Q: What does r2SCAN give for a (010)-oriented ZnCdMg2Se4 surface (Pmn2_1, No. 31)?
A: The surface energy is 0.37 J/m².

Q: What does r²SCAN+U give for LTO NiLa2O4?
A: The largest atomic moment is 1.61 μB, the magnetisation is 0.00 T and the lead of parallel spins over the best other order is -120 meV per magnetic atom.
In experiments on it, the ordered moment is 1.7 μB (for Ni, roughly, by neutron diffraction).

Q: What does r²SCAN+rVV10 give for TaK3Te4 (Pnma, No. 62)?
A: The volume is 38.6 Å³ per atom.

Task: estimate the a hybrid's calculation of manganese's light (HSE06 ΔSCF on r²SCAN+U's structure, scaled to measurement) result for BaMg(CO3)2 (R-3c).
Answer: energy of Mn²⁺'s emission 1.913 eV

Task: estimate the RPBE result for a (112)-oriented ZnCo2Zr2 surface (Immm, No. 71) (remark: on (112), next to Co and Zr, at a higher saddle than the lowest, with the bond at 1.20 Å).
Answer: transition-state energy for splitting N2 in RPBE 0.117 eV

Task: estimate the HSE06 result for Ag2HgSnTeS3 (Cm).
Answer: calculated least direct gap 0.66 eV and calculated band gap with spin-orbit coupling 0.65 eV

Q: What does r2SCAN give for Heusler ScPd2In (Fm-3m)?
A: The bulk modulus is 133 GPa.

Q: What does the study of adsorption in HSE06+D4 (starting from r²SCAN+rVV10's structures) give for the (110) surface of BeTe (F-43m) (slab: large)?
A: The adsorption energy of H2O by HSE06+D4 is -1.29 eV.

Q: What does r²SCAN+rVV10 give for SnIr2Sb (Pmc2_1, No. 26)?
A: The density is 13.82 g/cm³, the energy above competing phases is 17 meV/atom, the cohesive energy is 5.64 eV/atom and the states at Fermi level is 0.21 per eV per atom.

Q: What does r2SCAN give for Zn11Ni2 (I-43m, No. 217)?
A: The energy of formation is -0.17 eV per atom.

Q: What does an optimally tuned hybrid (PBE-based, with a spin-orbit correction) give for Cu2ZnSiSe2S2 (P1)?
A: The calculated excess of the least direct gap over the band gap, by the optimally tuned hybrid is 0.00 eV.

Task: estimate the r2SCAN result for a (111)-oriented Cd8Cu16GeSi7Se24S8 surface (Cm, No. 8).
Answer: surface energy 0.45 J/m²